## cubic BaTiO3 [Pm-3m]
CHGNet 0.3.0 (machine-learned potential) results
energy relative to the Amm2 structure: 14.37 meV/atom

## defect chalcopyrite HgGa2Se4 [I-4]
WC results
calculated smallest direct gap: 1.046 eV
experimental value: smallest direct gap 1.95 eV (thiogallate, 300 K, optical)

## B₂TaNbO₈ [I4̄m2], uniaxial [110] strain of -1%
MACE-MPA-0 (machine-learned potential) results
energy relative to the unstrained cell: 0.603 meV/atom
uniaxial stress, positive in tension: -2.123 GPa

## isoferroplatinum (Pt₃Fe)
DFT (PBEsol) results
remark: not the ground state
density: 18.56 g/cm³
mean distance to the nearest neighbour: 2.727 Å
lattice constant a: 3.856 Å
mean distance from the Pt site to its 12 nearest neighbours: 2.727 Å
experimental value: density 18.42 g/cm³ (isoferroplatinum, calculated from X-ray cell), a = 3.87 Å